Calculated properties

| compound | symmetry | system | theory | remark | EA [eV] | experiment |
|---|---|---|---|---|---|---|
| α-titanium(III) chloride | - | 2D form, layer number N = 1 | r2SCAN+D3(BJ) | - | 5.05 | - |
| ordered Hf0.5Zr0.5O2 | #59 | (100) surface plane, t_film = 5.4 Å | PBE | - | 2.25 | - |
| alpha-germanium monoselenide | - | 2D form, 3 monolayers | HSE06 | - | 3.43 | GeSe (Pnma): electron affinity 4.27 eV (ionisation energy less the band gap) |
| BiSbSeTe2 | #6 | 2D form, 2 monolayers | r2SCAN+D3(BJ) | doubtful | 4.34 | - |
| ordered Sc0.5In0.5N | #123 | (110) surface plane, t_film = 6.8 Å | HSE06 | - | 3.58 | - |
| o-hafnia | #29 | (100) surface plane, t_film = 10.4 Å | PBEsol | - | 3.01 | HfO2 (phase not stated): electron affinity 2.5 eV |
| beta-silicon nitride | - | (0001) surface plane, t_film = 7.2 Å | LDA | - | 4.17 | Si3N4 (amorphous): electron affinity 2 eV |
| calcium chloride | #225 | (110) surface plane, t_film = 4.7 Å | PBEsol | - | 1.87 | - |
| Na2ReI6 | #148 | 2D form, 2 monolayers | rev-vdW-DF2 | - | 5.35 | - |
| GeSi2N4 | P21/m | (010) surface, 5.9 Å film | r2SCAN | - | 4.50 | - |
| ScCu2GaO4 | P-3m1 | (11-20) surface, 7.7 Å film | r2SCAN | - | 3.10 | - |
| GaAlO3 | - | thin (100)-oriented layer, slab thickness of about 12 Å, surface indexed in the ordered cell | HSE06@PBE | - | 3.45 | - |
| AlBN2 | #156 | (11-20) surface plane, t_film = 8.6 Å | HSE06 | - | 2.08 | - |
| diamond (carbon) | - | (111) surface plane, 14.4-Å-thick slab passivated with hydrogen | r2SCAN | - | 0.44 | - |
| wurtzite boron nitride | - | (11-20) surface plane, t_film = 5.1 Å | HSE06@PBE | - | 2.04 | BN (cubic, F-43m): electron affinity -0.3 eV |
| cadmium(II) chloride | - | 2D form | PBE | - | 4.18 | - |
| Si3H | - | 2D form, Cl substitution at the outermost H sites | PBE0@PBE | - | 4.20 | - |
| 2H-zinc sulphide | - | (10-10) surface plane, t_film = 9.8 Å | PBE | - | 3.59 | ZnS (cubic, F-43m): electron affinity 3.9 eV (298 K) |
| wurtzite gallium(III) arsenide | - | (11-20) surface plane, t_film = 10.1 Å | HSE06@PBE | - | 3.77 | GaAs (F-43m): electron affinity 4.07 eV (300 K) |
| Ga2Al2GeO8 | #12 | (001) surface plane, t_film = 22.9 Å | PBEsol | - | 5.29 | - |
| CaMg2I6 | #12 | 2D form, 2 monolayers | PBE+D3(BJ) | - | 2.78 | - |
| KNaTe | Pnma | (001) surface, 14.1 Å film | PBE | - | 1.75 | - |
| hexagonal H4NF | - | (10-10) surface plane, t_film = 11.3 Å | PW91 | - | 1.19 | - |
| copper iodide | #156 | 2D form, layer number N = 1 | HSE06 | - | 2.29 | CuI (F-43m): electron affinity 2.1 eV |